DFT (LDA) run on ZrGeSi (F222) finished: volume per atom = 17 Å³ per atom
DFT-PBEsol run on Fe2CoNi2 (I4/mmm), (110) surface plane, slab thickness = 7.0 Å finished: calculated band gap = 0.0 eV
r2SCAN+D3(BJ) run on WMoReS6 (Cm), sheet, number of layers: 1 finished: DOS near E_F (about ±0.2 eV) = 0.437 states/eV per atom
DFT-PBEsol run on Mg2SnZnO4 (I4mm) finished: length of lattice vector a = 3.075 angstrom, c-axis length = 19.66 angstrom, mass density = 5.299 g/cm3, mean nearest-neighbor separation = 2.073 angstrom, minimum atomic pair distance r_min = 1.976 angstrom
DFT-PBE run on beta-tin nitride finished: volume per atom = 17 Å³ per atom
DFT (r2SCAN) run on TiCrAlC (P-3m1), (10-10) surface plane, slab thickness = 5.1 Å (remark: doubtful: it includes the strain energy of another functional's geometry) finished: surface energy = 2.7 J/m2
PBEsol0 run on In5PAs4 (Cm), point defect Sb_As (site 1 of 4), substituted fraction x = 1/12 finished: calculated largest E_g near the Fermi energy = 1.035 eV, calculated HOMO-LUMO gap = 1.035 eV
DFT-PBE run on InGa4P3As2 (R3m), (11-20) surface plane, slab thickness = 6.0 Å finished: surface energy = 0.6 J/m2
TPSS run on Hf2N2O (I4/mmm), (101) surface plane, slab thickness = 7.4 Å finished: conduction band minimum below the vacuum level = 2.3 eV
SevenNet-l3i5 (machine-learned potential) run on Zn4SSeTe2 (P3m1) finished: formation energy from the elements = -0.6 eV atom⁻¹
DFT (r2SCAN) run on β-K2CO3 (C2/c) finished: length of lattice vector a = 5.592 angstrom, cell parameter along the b axis = 10.03 angstrom, c-axis length = 6.750 angstrom, ∠(a, c) of the conventional cell = 100.8 °
DFT-PBE run on LiAuS (Fddd), point defect S_Au (q = 0), periodic cell with 24 atoms finished: average outward relaxation of the first-neighbor shell around the defect = 0.190 angstrom, largest host-atom relaxation distance = 1.068 angstrom
mBJ run on Ca3CdC4O12 (P-1) (remark: doubtful) finished: direction-averaged hole mass m_h (harmonic mean) = 5.958 m_0
DFT-PBE run on Pd2GeSi (Pmn21) finished: volume per atom = 16 Å³ per atom
RPBE+D3 run on cubic aluminum antimonide, (110) surface plane, slab thickness = 8.7 Å finished: ionization potential (IP) = 4.6 eV; vs expt.: ionisation energy = 5.22 eV ((110) face)
DFT-PBE run on Zr2TiSe6, sheet finished: calculated HOMO-LUMO gap = 0.164 eV